With r2SCAN, we obtain for Ge incorporated on the Co sublattice (Ge_Co) in cubic V3Co (space group Pm-3n, cubic) (1/8 substitution) a length of lattice vector a of 4.630 Å, a ⟨d⟩ from the doped site to its 12 NNs of 2.612 Å and a relative variation of the volume per atom of 0.955 %.

With HSE06, we obtain for a neutral O vacancy defect (Vac_O) (site 5 of 6) in monoclinic SnTaNbO6 (space group Cm, monoclinic) (27-atom supercell, elemental reference states) a formation energy E_f of 5.70 eV.

With r2SCAN, we obtain for a (100) slab of orthorhombic manganese aluminum germanide (space group Pnma, orthorhombic) (12.4 Å thick layer) a surface formation energy of 1.49 J m-2.

Calculations on triclinic GaPb5STe5 (space group P1, triclinic) (near pair) with optB88-vdW (remark: doubtful: it includes the strain energy of another functional's geometry) yield a pairwise interaction energy ΔE_int (positive = repulsive) of -0.174 eV.

Calculations on a (0001) slab of rhombohedral europium oxyfluoride (space group R-3m, rhombohedral) (12.8 Å thick layer) with HSE06 yield a net spin moment of 2.00 μB per atom.

Calculations on cubic CaGd2O4 (space group Fd-3m, cubic) with HLE17 yield a largest local spin magnetic moment μ_spin of 6.641 μB.

Calculations on Mn incorporated on the Nb sublattice (Mn_Nb) (8-fold site) in Mn5Si3-type pentaniobium trisilicide (1/20 substitution) with r2SCAN yield a length of lattice vector a of 7.534 Å, a length of lattice vector c of 5.222 Å, a ⟨d⟩ from the doped site to its 8 NNs of 2.602 Å and a relative variation of the volume per atom of -1.163 %.

Calculations on β-platinum dioxide (space group Pnnm, orthorhombic) with HISS yield a theoretical band gap of 2.85 eV. In experiments on PtO2 (P-3m1), the band gap is 1.8 eV (nanostructure, quoted from Jin et al.).

Calculations on Pd incorporated on the Cu sublattice (Pd_Cu) in tetragonal Ti3WCu2 (space group P4/mmm, tetragonal) (doped with 25% palladium) with HSE06 yield a density of electronic states g(E) within roughly 0.4 eV on either side of the Fermi level of 0.773 states/eV per atom.

Calculations on tetragonal LaRuIrAs2 (space group I-4m2, tetragonal) with r2SCAN yield a mean atomic volume of 19.5 A^3/atom.

Calculations on YNiGa2 (space group Cmcm) with PBEsol yield a formation energy from the elements of -0.71 eV atom⁻¹.

With PBEsol+U, we obtain for Zn incorporated on the Cd sublattice (Zn_Cd) in cubic Cs2CdNiF6 (space group Fm-3m, cubic) (1/4 substitution) (remark: not the ground state) a net spin magnetisation per cell of 8 μB and a largest local spin magnetic moment μ_spin of 1.787 μB.

With HISS, we obtain for a (010) slab of orthorhombic K2CdO2 (space group Pbcn, orthorhombic) (6.1 Å thick layer) (remark: doubtful: the cells may differ in a second way, such as a distortion that only some of them made, so their differences needn't come from the stated change) a theoretical smallest valence-to-conduction band gap at the same k-point of 2.073 eV.

With PET-OMAD-S (machine-learned potential), we obtain for a neutral Pt vacancy (site 4 of 7) in Ru5Pt7 (space group Cm) (36-atom cell, Pt-rich) a formation energy E_f of 1.78 eV.

Calculations on a sheet of NbTi2SnS8 (space group C2) (1 layer) with r2SCAN+D3(BJ) yield an electron work function of 5.71 eV.

Calculations on a neutral Co vacancy defect (Vac_Co) in orthorhombic Fe3Co (space group Cmmm, orthorhombic) (32-site supercell, μ_Co at the Co-rich limit) with MACE-MPA-0 (machine-learned potential) yield a formation energy E_f of 2.11 eV.